Computed values

[DFT (r2SCAN)] InCl [Cmcm]: cell volume per atom = 29.4 Å³/atom; vs measured: InCl (P213): volume = 29.56 Å³/atom (diffraction)
[DFT-PBEsol] IrCoCdSi (iridium cobalt cadmium silicide) [P4mm, tetragonal]: cell volume per atom = 13.5 Å³/atom
[DFT (LDA)] CuSnO₂ (copper tin oxide) [P4mm, tetragonal]: cell volume per atom = 13.6 Å³/atom
[DFT-PBE] Ba₄HF₃Cl₄ [I4̄2m, tetragonal]: cell volume per atom = 24.1 Å³/atom